Simulation summary

PtTiSi$_{2}$ in #47 by DFT (PBEsol) → volume 14 Å³ per atom
ordered Sn$_{0.25}$Si$_{0.25}$Ge$_{0.5}$ in #160 by DFT (PBEsol) → volume 25 Å³ per atom
Ru4GeSi3 in R3, -2.4% uniaxial strain along [0001] by r2SCAN meta-GGA → volume 13 Å³ per atom
alpha-quartz SiO2 in P3221, +1.6% biaxial strain in the (0001) plane by r2SCAN meta-GGA → volume 13 Å³ per atom [experimental value: unstrained SiO2 (P3121): volume 12.62 Å³/atom (diffraction)]
half-Heusler SnPdZr, +1.5% (111) biaxial strain by MACE-MPA-0 (machine-learned potential) → volume 22 Å³ per atom [experimental value: unstrained SnPdZr (F-43m): volume 21.05 Å³/atom (diffraction)]
Ni$_{2}$CoFe in #51, +0.8% (001) biaxial strain by MACE-MPA-0 (machine-learned potential) → volume 11 Å³ per atom
AlGaAsP in #25, at a pressure of 1.5 GPa by DFT (PBEsol) → volume 21 Å³ per atom
PbMgSe2 in P3m1 by DFT (PBEsol) → volume 32 Å³ per atom
In$_{4}$SbAs$_{2}$P in #111, -2% (110) biaxial strain by DFT (PBEsol) → volume 28 Å³ per atom
NiCo$_{3}$Si$_{4}$ in #146, -4.5% uniaxial deformation along [1$\bar{1}$00] by DFT (PBEsol) → volume 10 Å³ per atom
ZnSn$_{7}$O$_{8}$ in #25, -0.5% (001) biaxial strain by r2SCAN+D3(BJ) → volume 17 Å³ per atom
AgMg in #166 by SevenNet-l3i5 (machine-learned potential) → volume 19 Å³ per atom [experimental value: AgMg (Pm-3m): volume 18.16 Å³/atom (diffraction)]